Simulation summary

In experiments on unstrained TiH2 (Fm-3m), the volume is 7.42 Å³/atom (diffraction). According to DFT-LDA, delta-TiH2 (uniaxial strain ∥ [111]: -2.4%) has a V/N of 7 Å³/atom.
At the r2SCAN+rVV10 level, PbTi4C3Ge2 [R3m] (under 6 GPa pressure) shows a V/N of 16 Å³/atom.
In experiments on unstrained CsPbI3 (Pnma), the volume is 44.39 Å³/atom (293 K, diffraction). At the SevenNet-l3i5 (machine-learned potential) level, CsPbI3 [I4/mcm] (uniaxial strain ∥ [100]: +3.6%) shows a V/N of 51 Å³/atom.
At the DFT (PBEsol) level, PtNi3 [Pmmm] (uniaxial strain ∥ [010]: +0.8%) shows a V/N of 12 Å³/atom.
According to PET-OMat-S+D3(BJ) (machine-learned potential), Bi3SbSeTe5 [Cm] has a V/N of 32 Å³/atom.
As measured, Cs3As (P63cm) at ambient pressure has a volume of 46.77 Å³/atom (293 K, diffraction). According to DFT (PBE), Cs3As [Fm-3m] (under 2 GPa pressure) has a V/N of 40 Å³/atom.
According to DFT-LDA, WMoBi2I2 [P-6m2] has a V/N of 24 Å³/atom.
At the DFT (PBE) level, RuIr2NbO8 [Cmm2] (uniaxial strain ∥ [001]: -0.8%) shows a V/N of 11 Å³/atom.